Compound  Symmetry  System  Theory  Calculated band gap [eV]  experiment
rhombohedral ordered Ge1.5Sn0.5O3  R-3  -  DD-RSH-CAM  2.66  -
trigonal ordered Hf0.5Zr0.5S1.5Te0.5  P3m1  +0.75% biaxial strain parallel to (0001)  HSE06+D3(BJ)  0.00  -
orthorhombic Mn2CaNP  Cmcm  -  PBEsol+DMFT  0.00  -
tetragonal Ca4AsSeSCl  I-4m2  -1% uniaxial strain parallel to [100]  HSE  2.24  -
cubic MnGa intermetallic  P213  at 10 GPa  SCAN  0.00  -
cubic ordered Cd0.25Zn0.75O  P-43m  fixed MgZn3O4 cell  HSE  2.02  Cd0.25Zn0.75O (alloy, P63mc): band gap 2.46 eV (film, near-band-edge luminescence)
L12 Rh3Nb  -  -  HSEsol  0.00  -
trigonal Hg3Cd3Se5Te  P3m1  -1.5% biaxial strain parallel to (10-10)  HISS  0.28  -